DFT results

When V4ZnCuC2 (space group P-6m2) is calculated with PET-MAD-S 1.6 (machine-learned potential), the C44 is 69.22 GPa, the isotropic Poisson ratio (VRH) is 0.263, the polycrystalline longitudinal sound velocity is 6.527 km s⁻¹, the aggregate shear-wave velocity VS is 3.703 km s⁻¹ and the θD from elastic constants is 543.8 K.
When Ni2PtAu9 (space group C2/m) is calculated with EAM (force field), the V/N is 15.9 Å3/atom.
When CaCdPH (space group P63mc) is calculated with PBEsol+D3(BJ)-ATM (remark: without LO-TO splitting), the ω_max(Γ) is 1373 cm-1.
We ran r²SCAN on Ga9NAs8 (space group P31m) (+2.4% biaxial strain in the (10-10) plane) and found that its strain energy per atom is 12.29 meV per atom and its mean in-plane stress σ∥ (positive = tensile) is 3.806 GPa.
We ran HISS on Cd2Zn5O7 (space group R3m) (on the lattice of Mg2Zn5O7) and found that its calculated band gap Eg is 1.92 eV.
We ran r²SCAN on CsHO (space group Cmc21) (-3% biaxial strain in the (001) plane) and found that its maximum first-shell H–neighbour separation r_max is 0.971 angstrom and its relative change in the (001) interplanar spacing is 3.454 %.
We ran PET-OMat-S (machine-learned potential) on NbTiGe2 (space group P2/m) and found that its B0 is 129 GPa.
We ran HISS on Nb3CoIr2Al6 (space group Cmmm) and found that its calculated band gap Eg is 0.00 eV.
We ran PET-OMat-S (machine-learned potential) on NiAs-type PdTe (-1.2% [1-100] uniaxial strain) and found that its lowest zone-centre optic mode frequency (negative when imaginary) is 68.72 cm-1.
We ran rVV10 on Zr2S3Te (space group P3m1) and found that its lowest zone-centre optic mode frequency (negative when imaginary) is 20.64 cm-1.
We ran MACE-MPA-0 (machine-learned potential) on MgCu3B (space group Pm-3m) (remark: without LO-TO splitting) and found that its ω_max(Γ) is 567 cm-1.
When InGa4AsP4 (space group R3m) is calculated with PET-OMat-S (machine-learned potential), the C44 is 35.90 GPa, the isotropic Poisson ratio (VRH) is 0.248, the Vickers hardness (empirical model) is 6.107 GPa, the polycrystalline longitudinal sound velocity is 5.262 km s⁻¹, the aggregate shear-wave velocity VS is 3.044 km s⁻¹ and the θD from elastic constants is 356.1 K.
When MgHg4O5 (space group I-4) is calculated with ωB97X, the calculated band gap Eg is 4.50 eV.
We ran HISS+SOC on η-AuSn4 (space group Ccce) (-0.8% biaxial strain in the (010) plane) and found that its V/N is 24.7 Å3/atom. Experiment gives unstrained AuSn4 (Aea2) a volume of 24.84 Å³/atom (diffraction).
When Tl2SrPbBr6 (space group R3) is calculated with GGA-PBEsol, the B0 is 20 GPa.
We ran r²SCAN on Sr2CrWO6 (space group I4/m) and found that its electronic density of states near the Fermi level (within about 0.2 eV) is 0.179 states/eV per atom, its spin polarization P close to the Fermi level is -100 % and its maximum site-projected spin moment is 2.282 μB.
We ran M05-2X on MgHgSi2Sb4 (space group I-4) and found that its calculated minimum direct energy gap is 2.720 eV.
We ran HISS on Ti2W (space group I4/mmm) ((001) biaxial strain, ε = +1.5%) and found that its lowest zone-centre optic mode frequency (negative when imaginary) is 99.09 cm-1.
When LiSrCuF6 (space group P312) is calculated with GGA-PBEsol (remark: doubtful), the directionally averaged hole effective mass (harmonic mean) is 5.020 m_e.
We ran HSE on rocksalt RbCl (space group Fm-3m) and found that its calculated minimum direct energy gap is 6.169 eV. In experiments on it, the band gap is 8.3 eV.
We ran TM on MgNiPdAl (space group I4/mmm) and found that its calculated band gap Eg is 0.00 eV.
We ran SevenNet-l3i5 (machine-learned potential) on AlVO4 (space group C2/m) (remark: without LO-TO splitting) and found that its ω_max(Γ) is 966 cm-1.
We ran LDA on TiSe3 (space group P21/m) and found that its electronic density of states near the Fermi level (within about 0.4 eV) is 0.220 states/eV per atom.
When GaBrI2 (space group C2/m) (P = 4.5 GPa) is calculated with HSE06+D3, the lattice parameter a is 12.35 angstrom, the cell length b is 6.828 angstrom, the lattice constant c is 7.683 angstrom, the density is 5.247 g/cm^3, the average nearest-neighbor distance ⟨dNN⟩ is 2.445 angstrom and the minimum first-shell coordination distance d_min of I is 2.442 angstrom.
We ran HSE on Al3B2P4Sb (space group R3m) and found that its formation energy per atom is -0.14 eV per atom.
We ran r²SCAN on K3F2Cl (space group Immm) and found that its low-frequency dielectric constant is 5.7.
We ran optB88-vdW on Pt5Se6Te4 (space group P3m1) (at 1.5 GPa) and found that its calculated band gap Eg is 0.00 eV.
When BaRh2Sn (space group R-3m) is calculated with MACE-MPA-0 (machine-learned potential) (remark: without LO-TO splitting), the ω_max(Γ) is 178 cm-1.
When Fe2CoPtNi2 (space group P4mm) ((110) biaxial strain, ε = -0.8%) is calculated with r2SCAN+rVV10, the electronic density of states near the Fermi level (within about 0.2 eV) is 0.798 states/eV per atom, the spin polarization P close to the Fermi level is -63.75 %, the maximum site-projected spin moment is 3.034 μB, the strain energy per atom is 0.908 meV per atom and the mean in-plane stress σ∥ (positive = tensile) is -1.384 GPa.
When Rb2HgGeSe4 (space group I-42m) is calculated with HSE, the calculated minimum direct energy gap is 2.653 eV.
When Li2LaAlO4 (space group I-42m) ((110) biaxial strain, ε = +0.8%) is calculated with MACE-MPA-0 (machine-learned potential), the V/N is 11.7 Å3/atom.
When Ta4WMo (space group P4/mmm) is calculated with HSEsol, the calculated band gap Eg is 0.00 eV.